Calculated properties

Sc3CoBC3 in Cm
functional: DFT-LDA
density of electronic states g(E) within roughly 0.2 eV on either side of the Fermi level: 0.462 states/eV per atom

RuNi5Cu in P-6m2
functional: SevenNet-l3i5 (machine-learned potential)
remark: without LO-TO splitting
top zone-centre optical mode: 306 cm-1

2H-gallium monoarsenide
functional: GGA-PBEsol
G_VRH: 42.73 GPa
Young's modulus E in the Hill approximation: 106.5 GPa
elastic constant C11: 133.0 GPa
elastic constant C12: 45.30 GPa
elastic constant C13: 29.12 GPa
experimental value: GaAs (F-43m): shear modulus = 47 GPa (polycrystal, 298 K), Young's modulus = 119 GPa (single crystal)

dihafnium nitride in P42/mnm, (110) biaxial strain, ε = +2.4%
functional: GGA-PBEsol
density of electronic states g(E) within roughly 0.2 eV on either side of the Fermi level: 0.435 states/eV per atom
strain-induced change in total energy: 22.75 meV atom⁻¹
mean in-plane stress (negative in compression): 9.797 GPa

AlB5P6 in Amm2
functional: vdW-DF
remark: doubtful: it relaxed to a cell whose proportions differ from the given one's by over 8%
theoretical VBM–CBM gap: 0.37 eV

TaAs in I41md, +1% biaxial strain in the (001) plane, other dimensions held
functional: GGA-PBE
lowest zone-center optical phonon frequency (negative if imaginary): 113.5 cm-1

ordered Sc0.875Ga0.125N in C2/m
functional: r²SCAN
remark: doubtful: it includes the strain energy of another functional's geometry
formation energy per atom: -1.92 eV/atom

Ga4PAsSb2 in Cm, (001) biaxial strain, ε = -0.8%
functional: optB88-vdW
atomic volume: 26.1 Å³/atom

PdNiSn2 in Pmn21
functional: GGA-PBEsol
crystal density: 9.431 g/cc
mean nearest-neighbour (NN) spacing: 2.587 Å
unit cell dimension a: 3.852 Å
b lattice parameter: 6.007 Å
unit-cell parameter c: 6.125 Å
average nearest-neighbor distance at the 8-coordinate Sn site: 2.804 Å

lead zirconate titanate 50/50 in I4/m, (001) biaxial strain, ε = +3%
functional: GGA-PBEsol
remark: doubtful
electron band mass: 0.79 m0

Fe4Co3Ni in Cmmm, ε_[010] = +1.5%, uniaxial
functional: SevenNet-0 (machine-learned potential)
remark: doubtful: it relaxed to a cell whose proportions differ from the given one's by over 8%
atomic volume: 11.5 Å³/atom

KNaF2 in R-3m
functional: GGA-PBE
remark: without LO-TO splitting
top zone-centre optical mode: 274 cm-1

T′-La-438
functional: GGA-PBE
remark: doubtful
magnetic moment: 0.12 μB/atom

AlGaPAs in Cm
functional: PBE0
theoretical VBM–CBM gap: 2.74 eV

24R-carborundum in R3m, (0001) biaxial strain, ε = +0.5%
functional: Tersoff (force field)
atomic volume: 10.4 Å³/atom
experimental value: unstrained SiC (24-layer polytype, R3m): volume = 10.37 Å³/atom (diffraction)

Na3PS2Se2 in Fmm2
functional: PET-OMAD-S (machine-learned potential)
lowest zone-center optical phonon frequency (negative if imaginary): 71.33 cm-1